Computed values

Task: estimate the rVV10 result for C51H33Cl3O4S4 [#1] (at 2 GPa) (remark: without LO-TO splitting).
Answer: highest-frequency Γ mode without LO–TO splitting 3174 cm⁻¹

Q: What does SevenNet-0 (machine-learned potential) give for Hf2CBi [#194]?
A: The bulk modulus B_0 is 119 GPa.

Q: What does PET-OMAD-S (machine-learned potential) give for Ge5CdSe4Te2 [#25]?
A: The min. optical phonon freq. at Γ (imag. as negative) is -116.2 cm⁻¹.

Q: What does HSE06 give for Nb3MoAs6 [Cm]?
A: The calculated band-gap energy is 0.00 eV.

Task: estimate the optPBE-vdW result for C4H8I4Sn [P-421c] (+1.5% biaxial strain in the (110) plane).
Answer: E(ε) − E(0) 0.273 meV/atom and mean biaxial stress (tension positive) 0.242 GPa

Q: What does PBEsol give for Cu2MnGa [#225]?
A: The net magnetization is 0.88 μB per atom.

Task: estimate the PBEsol result for KAu2PO4 [#121].
Answer: cell volume per atom 14.2 Å^3/atom

Q: What does r2SCAN give for Nb3Ir [Pm-3n]?
A: The a is 5.147 Å, the theoretical density is 11.47 g/cm3, the average distance from each atom to its closest neighbor is 2.649 Å, the min. Ir–1NN distance is 2.877 Å and the longest Ir–X distance (X = first-shell neighbor) is 2.877 Å.
Experiment gives Nb3Ir (Pm-3n) a = 5.131 Å (A15, 298 K) and a density of 11.52 g/cm³.

Q: What does mBJ give for CuAl3As2Te2 [#115]?
A: The average electron effective mass is 0.41 m0.

Q: What does r2SCAN+rVV10 give for Pb3As2O8 [#12] (on the lattice of Pb3P2O8) (remark: doubtful)?
A: The average electron effective mass is 0.59 m0.

Task: estimate the HSE06 result for MgCuAgZn6 [#8] (+0.75% biaxial strain in the (010) plane).
Answer: density of electronic states g(E) within roughly 0.2 eV on either side of the Fermi level 0.218 states/eV per atom

Q: What does r2SCAN+D3(BJ) give for C10H2Cl2O2S2 [#14]?
A: The a is 3.781 Å, the unit-cell parameter b is 19.77 Å, the length of lattice vector c is 13.43 Å, the theoretical density is 1.917 g/cm3, the average distance from each atom to its closest neighbor is 1.351 Å and the conventional unit-cell parameter β is 93.64 degrees.
Measurements on C10H2Cl2O2S2 (P21/c) find a = 3.851, b = 19.822, c = 13.742 Å (single crystal, 100 K, single-crystal X-ray diffraction, on the paper's own axes).

Q: What does r2SCAN give for chalcopyrite magnesium silicon arsenide?
A: The median optical transition energy is 4.536 eV.

Q: What does PBEsol give for BiNb2Te3 [#164]?
A: The density of electronic states g(E) within roughly 0.4 eV on either side of the Fermi level is 0.863 states/eV per atom.

Q: What does PBEsol+SOC give for Mn6FeGaO2 [#225]?
A: The calculated band-gap energy is 0.00 eV.

Q: What does HSE06 give for AgAuZnSiTe4 [#82]?
A: The formation energy per atom is -0.23 eV atom⁻¹.